Calculated properties

formula	space group	case	experiment	method	remark	V/N [Å3/atom]
hexagonal BN	-	-	volume = 9.04 Å³/atom (diffraction)	rev-vdW-DF2	-	9.0
tetragonal YPd2Si2	I4/mmm	-	-	PBEsol	-	16.6
orthorhombic ordered Si0.5Sn0.5	Pmma	(001) biaxial strain, ε = -2.4%	-	LDA	-	24.9
trigonal PbSiGe2	P3m1	-	-	PBE	-	27.3
La2CoNi	R3m	at 6 GPa	-	CHGNet 0.3.0 (machine-learned potential)	doubtful: it relaxed to a cell whose proportions differ from the given one's by over 8%	21.6
monoclinic ordered GeS0.25Se0.75	Cc	-	-	rev-vdW-DF2	-	22.8
rhombohedral ZrSn3S8	R-3m	under uniaxial strain of -2% in the [0001] direction	-	PET-OMat-S (machine-learned potential)	-	24.0
BaCaHf2O6	P4/mmm	-	-	r2SCAN	-	14.1
trigonal CaCd2P2	P-3m1	under 3 GPa pressure	CaCd2P2 (P-3m1) at ambient pressure: volume = 22.28 Å³/atom (diffraction)	PBE	-	21.7
Ti2MoWCN	Imm2	-	-	SevenNet-l3i5 (machine-learned potential)	-	12.5
rhombohedral MgZrN2	R-3m	-	-	WC	-	11.5
delta-WN	-	-	volume = 10.23 Å³/atom (diffraction)	PBEsol+SOC	-	10.0
hexagonal Sc2CuS3Se	P-6m2	-	-	PBE+D3(BJ)	-	20.9
zinc-blende HgSe	F-43m	+2.4% biaxial strain in the (111) plane	unstrained HgSe (F-43m): volume = 28.07 Å³/atom (diffraction)	PBEsol	-	29.8
rhombohedral CoNiSi4	R-3m	under uniaxial strain of +3% in the [0001] direction	-	PBE	-	13.2
trigonal ordered Hg0.5Zn0.5S	P3m1	under 4 GPa pressure	-	SevenNet-l3i5+D3(BJ) (machine-learned potential)	-	21.4
tetragonal ZrCuSi2	P4/nmm	-	-	LDA	-	14.8
Gd3Ir6GeSi2	P63/mmc	-	-	PBE+U	-	17.5
RbWN2F	P4/mmm	-	-	r2SCAN	-	13.7
orthorhombic HfZrNb2O8	Amm2	(001) biaxial strain, ε = +1%	-	PBEsol	-	10.8
tetragonal ordered Ge0.5Si0.5O2	I-4	(110) biaxial strain, ε = -0.75%	-	PET-OMat-S (machine-learned potential)	-	15.8
tetragonal GeO2	-	under uniaxial strain of +1.5% in the [001] direction	unstrained GeO2 (P42/mnm): volume = 9.23 Å³/atom (diffraction)	PBEsol	-	9.5
Al2NAs	P3m1	-	-	PET-OMAD-S (machine-learned potential)	-	15.9
tetragonal ScPb2SbO6	P4/mmm	ordered, space group P4/mmm, 33% unlike pairs	-	PBE	-	13.8